PBE0-1/3 predicts that wolframite-type MoZnO4 has a calculated largest spacing between adjacent energy levels near the Fermi level of 5.055 eV and a calculated highest occupied to lowest unoccupied eigenvalue gap of 5.055 eV. Experiment gives it an optical gap of 3.17 eV (at an unstated temperature, by optical absorption, on a powder of microcrystals).
r2SCANh predicts that neutral interstitial Se (Se_i) in BiSeO3Cl (No. 19) (24 atoms per supercell) has a calculated largest spacing between adjacent energy levels near the Fermi level of 3.404 eV and a calculated highest occupied to lowest unoccupied eigenvalue gap of 3.404 eV.
HSE06 hybrid DFT predicts that Mg-site Ga (Ga_Mg) in Mg2C3 (magnesium carbide) (No. 58) (1 of 12 replaced) has a calculated largest spacing between adjacent energy levels near the Fermi level of 1.845 eV and a calculated highest occupied to lowest unoccupied eigenvalue gap of 0.000 eV.
r2SCAN meta-GGA predicts that a sheet of Sb2SeTe2 has a calculated largest spacing between adjacent energy levels near the Fermi level of 0.762 eV and a calculated highest occupied to lowest unoccupied eigenvalue gap of 0.762 eV.
HSEsol gives Ga-site Al (Al_Ga) in wurtzite-derived beta-GaCuO2 (25% Al-doped) (remark: doubtful: the cells may differ in a second way, such as a distortion that only some of them made, so their differences needn't come from the stated change) a calculated largest spacing between adjacent energy levels near the Fermi level of 1.181 eV and a calculated highest occupied to lowest unoccupied eigenvalue gap of 1.181 eV. In the lab, GaCuO2 (Pna21) shows an optical gap of 1.47 eV (at an unstated temperature, by diffuse reflectance, on a powder).
PBE0 gives MgZn2Te3 (magnesium zinc telluride) (No. 9) a calculated largest spacing between adjacent energy levels near the Fermi level of 3.116 eV and a calculated highest occupied to lowest unoccupied eigenvalue gap of 3.116 eV.
HSE06 hybrid DFT predicts that S-site P (P_S) (site 1 of 2) in ordered ZnS0.5Te0.5 (No. 160) (1 of 8 replaced) has a calculated largest spacing between adjacent energy levels near the Fermi level of 1.500 eV and a calculated highest occupied to lowest unoccupied eigenvalue gap of 0.000 eV. Experiment gives undoped ZnS0.5Te0.5 (alloy) a band gap of 2.36 eV.
DFT (PBEsol) predicts that Te-site Bi (Bi_Te) in Fr2ZnTe2 (francium zinc telluride) (No. 15) (1 of 12 replaced) has a calculated largest spacing between adjacent energy levels near the Fermi level of 1.076 eV and a calculated highest occupied to lowest unoccupied eigenvalue gap of 0.259 eV.
HSE12s predicts that CuSiO3 (Pmma) (remark: not the ground state; doubtful) has a calculated largest spacing between adjacent energy levels near the Fermi level of 5.323 eV. Experimentally, CuSiO3 (dehydrated dioptase, R-3) has a band gap of 3.52 eV (powder, 300 K, UV-VIS reflectance).
TPSS gives LiTaRuSi (lithium tantalum ruthenium silicide) (No. 216) a calculated largest spacing between adjacent energy levels near the Fermi level of 0.542 eV and a calculated highest occupied to lowest unoccupied eigenvalue gap of 0.542 eV.
HSE06@PBE predicts that Hf-site Zr (Zr_Hf) (site 1 of 2) in ordered HfGe0.5Si0.5O4 (No. 5) (1 of 4 replaced) has a calculated largest spacing between adjacent energy levels near the Fermi level of 6.482 eV and a calculated highest occupied to lowest unoccupied eigenvalue gap of 6.482 eV.
M06-SX gives S-site I (I_S) in ordered MgS0.5Se0.5 (No. 122) (25% I-doped) (remark: doubtful: the run may have ended in a false, metastable or unconverged electronic or spin state) a calculated largest spacing between adjacent energy levels near the Fermi level of 3.044 eV, a calculated highest occupied to lowest unoccupied eigenvalue gap of 0.000 eV, a M_tot per cell of 0.500 Bohr magnetons and a maximum atom-resolved spin moment of 0.021 Bohr magnetons.